Computed values

CoAuS2 (P2/c), neutral antisite sulfur on the gold sublattice (SAu), 32-atom cell; r²SCAN; largest host-atom relaxation distance: 0.128 angstrom
MoSeTe (Pnnm), isolated sheet, 2 layers; r²SCAN; calculated direct gap Eg,dir: 1.290 eV
SnFr2I4, (100)-oriented slab, about 9 Å thick (on the ordered crystal's own axes), with Br for the outermost I; HISS; electron affinity (EA): 3.08 eV
La4BiAsPTe (P2/m); r2SCAN+SOC; average DOS within approximately ±0.4 eV of the Fermi level: 0.342 states/eV per atom
Cr4N(010) surface (Fdd2), 9.2 Å film; LDA; average DOS within approximately ±0.2 eV of the Fermi level: 1.051 states/eV per atom
TaTi2Si3 (P2/m), (100) surface, 8.4 Å film; r2SCAN+SOC; E_surf: 1.86 J/m2
In2PdPt2Zr3Mg (Amm2); r2SCAN+SOC; average DOS within approximately ±0.2 eV of the Fermi level: 0.403 states/eV per atom
Ga7P3As4 (R3), cadmium replacing gallium (CdGa) (site 3 of 3), 1 in 14; r²SCAN; cell parameter a: 10.45 angstrom; unit-cell parameter c: 9.742 angstrom; ⟨dNN⟩ (dopant site, 4-fold coordination): 2.576 angstrom; per-atom volume change ΔV/V0: 1.341 %
AuPd3Ca2 (R-3m), neutral hydrogen interstitial defect (H_i), 24-atom cell, from the pure elements; PET-OMat-S (machine-learned potential); formation enthalpy: 0.05 eV
Pd6Cu2Ge (C2/m), (001) surface, 15.4 Å film; r2SCAN+SOC; average DOS within approximately ±0.2 eV of the Fermi level: 0.483 states/eV per atom
La4GeTe3 (Cmmm), As substituting for Ge, 1 in 4; r²SCAN; average DOS within approximately ±0.4 eV of the Fermi level: 0.471 states/eV per atom
ordered Mo0.5W0.5O3 (P4mm); TPSS (remark: doubtful: it includes the strain energy of another functional's geometry); mixing enthalpy with respect to P4/nmm WO3 and P4/nmm MoO3: 2.211 meV per atom
Nb4TaSi3 (I4/mcm); HSEsol; average DOS within approximately ±0.4 eV of the Fermi level: 0.407 states/eV per atom
ordered Cd0.375Zn0.625Te (R3m), neutral antisite cadmium on the zinc sublattice (CdZn) (site 5 of 5), 48-atom cell; HSE06; calculated maximum gap around the Fermi energy: 1.659 eV; calculated E_gap (HOMO-LUMO): 1.659 eV
Tl2TeCl2Br4 (C2/m), indium replacing thallium (InTl), 1 in 8; HSE06; calculated maximum gap around the Fermi energy: 2.762 eV; calculated E_gap (HOMO-LUMO): 2.762 eV
Hg3Eu, (0001)-oriented slab, about 8 Å thick, with Y for the outermost Eu; r²SCAN; average DOS within approximately ±0.2 eV of the Fermi level: 0.897 states/eV per atom; spin polarization near the Fermi level: 2.87 %; largest on-site spin moment: 7.029 μB
antiperovskite SnBa3O (Pm-3m), bromine replacing oxygen (BrO), 1 in 8; MACE-MPA-0 (machine-learned potential); substitutional energy: 3.83 eV
FeCd4OSe4 (I-4); v2-sregTM; net spin moment: 0.40 μB per atom
ordered Cs0.25Rb0.75Hg (P1); HSE06; E_form: -0.22 eV atom⁻¹
CdP2 (Pna21), Hg substituting for Cd, 1 in 8; HSE06; calculated maximum gap around the Fermi energy: 2.076 eV; calculated E_gap (HOMO-LUMO): 2.076 eV; vs expt.: undoped CdP2 (P43212): band gap 2.06 eV (single crystal, 300 K)
AlRbSbH (R3m); HSE06; calculated maximum gap around the Fermi energy: 2.461 eV; calculated E_gap (HOMO-LUMO): 2.461 eV
ScRbS2(11-20) surface (R-3m), 9.5 Å film; PBEsol; E_surf: 0.57 J/m2
PdScP (Pnma); PET-MAD-S 1.6 (machine-learned potential); E_form: -1.35 eV atom⁻¹
VPt3S4Se4 (Pm); rVV10; E_form: -0.47 eV atom⁻¹
SrLaCo (Cmcm); PET-OMat-S (machine-learned potential); E_form: -0.02 eV atom⁻¹
Cd4SnS4Se (Cm), neutral S vacancy (site 1 of 4), 30-atom cell, from the pure elements; HSE06 (remark: doubtful: it includes the strain energy of another functional's geometry); formation enthalpy: 2.59 eV
ordered IrIn0.2Ga0.8 (P4/mmm); SevenNet-0 (machine-learned potential); Hill shear modulus: 21.17 GPa; VRH Young's modulus: 61.29 GPa; C11: 211.6 GPa; C12: 180.5 GPa; C13: 187.4 GPa; C33: 237.4 GPa
ordered In0.125Al0.875As (Pmm2), neutral antisite arsenic on the aluminum sublattice (AsAl) (site 3 of 5), 32-atom cell, from the pure elements; PBEsol; formation enthalpy: 2.16 eV
MgKSbBr4Cl2 (C2); SCAN; average volume per atom: 32.4 A^3/atom
Zn2CaP2(10-11) surface (P-3m1), 9.2 Å film; vdW-DF2; IP: 5.17 eV; vs expt.: Zn2CaP2 (P-3m1): ionisation energy 5 eV (powder, photoelectron yield spectroscopy)
ordered In0.4Ga0.6As0.6Sb0.4(010) surface (Cm), 8.5 Å film; r²SCAN; electron affinity (EA): 3.78 eV
Al3NiRh2Zr2Hf(010) surface (Amm2), 12.1 Å film; vdW-DF3-opt1; calculated band gap: 0.00 eV